- Mn2Fe3Nb(PO4)6 [R3]: r2SCAN+U log moment slope with log volume 0.07, hydrostatic bulk modulus 132 GPa
- orthorhombic Ni$_2$Pt$_3$Cu$_3$ [Immm]: r2SCAN states at Fermi level with spin-orbit coupling 0.77 per eV per atom, cohesive energy with spin-orbit coupling 4.63 eV/atom
- monoclinic C$_{20}$H$_{28}$MnNa$_2$O$_{26}$ [C2/m]: r2SCAN+U+rVV10 mean Bader basin volume (Na) 8.7 Å³, mean Bader basin volume (Mn) 10.2 Å³, mean Bader basin volume (H) 2.2 Å³, mean Bader basin volume (C) 7.7 Å³, mean Bader basin volume (O) 17.7 Å³
- tetragonal ordered Mg$_{0.5}$Zn$_{0.5}$Zr$_2$ [P4/mmm]: r2SCAN quadrupole coupling size (Zn) 2.93 MHz, highest NQR line (Zn) 0.879 MHz
- tetragonal CaAgGa$_6$ [P4/mmm]: r2SCAN colour CIELAB (L*) 83, colour CIELAB (a*) 1, colour CIELAB (b*) -1, colour CIELAB (C*) 2
- tetragonal Rb$_2$Pu$_2$O$_5$ [P4/mmm]: r2SCAN electron effective mass 5.70 electron masses
- orthorhombic Hf$_3$Ti$_2$In [Cmmm]: r2SCAN resistivity times mean free path along worst axis 39.7 ×10⁻¹⁶ Ω m²
- tetragonal Sr$_2$MgRh$_4$P$_3$ [P$\bar{4}$m2]: r2SCAN colour CIELAB (L*) 78, colour CIELAB (a*) -4, colour CIELAB (b*) 6, colour CIELAB (C*) 7
- Ti5Mn4In [P4/mmm]: r2SCAN states at the Fermi level 0.61 per eV per atom
- CaIn2S4 [P4122]: r2SCAN electron density of states mass 0.18 m_e, effective density of conduction states at 300 K 2e+18 per cm³, distance to the next conduction band 0.59 eV, hole mass 1.8 m_e, hole density of states mass 4.7 m_e, effective density of valence states at 300 K 2.6e+20 per cm³
- SrPt2Ga2 [I4/mmm]: r2SCAN electrons per atom (filled shells, Pt 5d) 9.0, band centre from the Fermi level (filled shells, Pt 5d) -3.77 eV, electrons per atom (filled shells, Ga 4s) 1.3, band centre from the Fermi level (filled shells, Ga 4s) -6.91 eV, electrons per atom (filled shells, Ga 4p) 2.4, band centre from the Fermi level (filled shells, Ga 4p) -3.31 eV
- monoclinic C$_8$H$_7$BrO [Cc]: r2SCAN+rVV10 volume 11 Å³ per atom; vs lab value: volume = 11.18 Å³/atom (173 K, diffraction)
- ThO2 [Pnma]: r2SCAN distance to the next valence band 0.07 eV
- monoclinic LiY$_2$MoO$_6$ [P2$_1$/c]: HSE06 sizes of the largest moments within atomic spheres (Mo) 0.50 μB
- monoclinic LaNiAl [P2$_1$/c]: r2SCAN nearest neighbours (Ni–Al) 2.40 Å, nearest neighbours (La–Ni) 2.70 Å
- aubertite (CuAl(SO$_4$)$_2$Cl·14H$_2$O): r2SCAN+U+rVV10 site moments (Cu) 0.80 μB
- monoclinic Ba$_4$Bi$_2$P [C2/m]: r2SCAN+rVV10 volume 40 Å³ per atom
- tetragonal ordered TiPdCuIn$_{0.5}$Ga$_{0.5}$ [P$\bar{4}$m2]: r2SCAN permittivity at 633 nm (ε1) 3.5, permittivity at 633 nm (ε2) 14
- orthorhombic RbGdMnTe$_3$ [Cmcm]: r2SCAN+rVV10 mean Bader basin volume (Rb) 29.3 Å³, mean Bader basin volume (Gd) 18.6 Å³, mean Bader basin volume (Mn) 16.1 Å³, mean Bader basin volume (Te) 48.0 Å³
- KAg2PSeS3 [Cm]: r2SCAN electron effective mass 0.25 electron masses
- Ca2Pd2Ge [Fdd2]: r2SCAN mean Bader charge (Ca) 1.38 e, mean Bader charge (Pd) -1.08 e, mean Bader charge (Ge) -0.60 e
- triclinic Ba$_2$V$_3$F$_{12}$ [P$\bar{1}$]: r2SCAN+U effective density of valence states at 300 K 1.5e+21 per cm³, distance to the next valence band of its spin 0.69 eV
- monoclinic Rb$_2$Mo$_3$O$_{10}$ [C2/c]: r2SCAN elastic constant (C46) -2.6 GPa
- tetragonal V$_4$MnRu [P4/mmm]: r2SCAN permittivity at 633 nm (ε1) 8.5, permittivity at 633 nm (ε2) 35